Simulation summary

trigonal K₃BiAs₆Se₁₂ (P3̄) | r²SCAN+rVV10 | mean Bader basin volume V_Bader of K: 21.9 Å³ | mean Bader basin volume V_Bader of Bi: 24.2 Å³ | mean Bader basin volume V_Bader of As: 22.2 Å³ | mean Bader basin volume V_Bader of Se: 33.7 Å³
monoclinic Sc₆GeP₂S₃ (C2/m) | r2SCAN | ⟨ε_2^inter⟩ (800–2500 nm): 4.9
LiAsSe2 (Cc) | GW (G0W0 from r²SCAN) | calculated bandgap energy: 1.48 eV; vs experimental value: band gap 1.06 eV (powder)
orthorhombic Na₂AgAs (Cmcm) | r2SCAN | mean Bader basin volume V_Bader of Na: 10.4 Å³ | mean Bader basin volume V_Bader of Ag: 28.9 Å³ | mean Bader basin volume V_Bader of As: 41.1 Å³
Zr8Bi (I4/mmm) | r2SCAN | unscreened plasma frequency: 2.87 eV | root-mean-square Fermi velocity: 2.54 ×10⁵ m/s | ρλ: 17.0 ×10⁻¹⁶ Ω m² | smallest principal plasma frequency: 2.63 eV | maximum plasma frequency: 2.98 eV | resistivity × MFP along the best axis: 16.1 ×10⁻¹⁶ Ω m²
monoclinic Y₆Ga₂S (P2₁/c) | r2SCAN | single-crystal elastic constant C11: 92.7 GPa | single-crystal elastic constant C12: 41.8 GPa | single-crystal elastic constant C13: 32.4 GPa | single-crystal elastic constant C22: 102 GPa | single-crystal elastic constant C23: 45.6 GPa | single-crystal elastic constant C33: 98.2 GPa
Fr2Te (Fm-3m) | r²SCAN+rVV10 | distance between the nearest francium and tellurium atoms: 3.90 Å
trigonal PbMgMnBr₆ (P3̄1c) | r²SCAN+U+rVV10 | absolute value of eQV_zz/h at the bromine nucleus: 130 MHz | highest Br NQR frequency: 68.6 MHz
rhombohedral TlAg₂CeBr₆ (R3) | r²SCAN+U | hole effective mass m_h* in the (001) plane: 13 m_0 | m*_h,∥c: 7.8 m_0
triclinic BaCa₃Si₁₀O₆N₁₂ (P1) | r2SCAN | shear modulus G: 68.3 GPa | elastic modulus: 177 GPa | negative ratio of transverse to axial strain: 0.30 | density ρ: 3.45 g/cm³ | incompressibility K: 143 GPa | universal anisotropy: 2.8
LaAu2AlGe (P4/nmm) | HSE06 | calculated bandgap energy: 0.00 eV
hexagonal Hf₆CoP₂ (P6̄2m) | r2SCAN | shear modulus G: 91.7 GPa | elastic modulus: 229 GPa | negative ratio of transverse to axial strain: 0.25 | density ρ: 12.3 g/cm³ | incompressibility K: 152 GPa | universal anisotropy: 0.13